Computed values

According to r2SCAN+rVV10, AuInMoS4 in Pca21 has a density of 6.07 g/cm³, an energy above competing phases of 269 meV/atom, a cohesive energy of 3.99 eV/atom and a states at Fermi level of 0.46 per eV per atom. According to r2SCAN+U, HfV2O5 in Cmc21, no. 36 has a volume of 12.3 Å³/atom. According to r2SCAN+U, CuMnSiO4 in Pnma, no. 62 has a density of 4.46 g/cm³, an energy above competing phases of 65 meV/atom and a states at Fermi level of 0.19 per eV per atom. According to r2SCAN, vanadium dioxyfluoride (VO2F) in P1, no. 1 has a volume of 12.1 Å³/atom. According to r2SCAN+U, CuVF4 in P21/c, no. 14 has an energy of formation of -2.48 eV/atom. At the r2SCAN+U, with HSE06's ε∞ level, GeVO4 in Cmmm, no. 65 shows a highest vibration at Γ, with the longitudinal shift of 858 cm⁻¹. At the r2SCAN level, YW4B in Pmmn shows an energy of formation of -0.13 eV/atom. Experiment gives Ni0.5Mn0.5Al (alloy, Pm-3m) a saturation moment per atom of 0.385 μB (4 K, vibrating sample magnetometry). According to r2SCAN, MnNiAl2 in P4/mmm, no. 123 has a largest atomic moment of 3.04 μB, a magnetisation of 0.66 T, a size of the spin polarisation at Fermi level of 6 % and a lead of parallel spins over the best other order of 12 meV per magnetic atom. According to r2SCAN, MgTi3O6 in R3, no. 146 has a shear modulus of 79 GPa and a Young's modulus of 209 GPa. According to r2SCAN+rVV10, InGeSb in P3, no. 143 has an energy above competing phases of 49 meV/atom. According to PBEsol+DMFT at 600 K, Cu2SiO4 in I41/amd, no. 141 (double counting: following, bands: pbesol, kelvin: 600) has a magnetic ions' share of the states at the poorer edge of the gap by DMFT, taken as 0 if there is no gap or a wide band sets it of 42 %. At the r2SCAN+rVV10 level, Mg4SnO5 in C2, no. 5 shows an energy of formation of -2.58 eV/atom.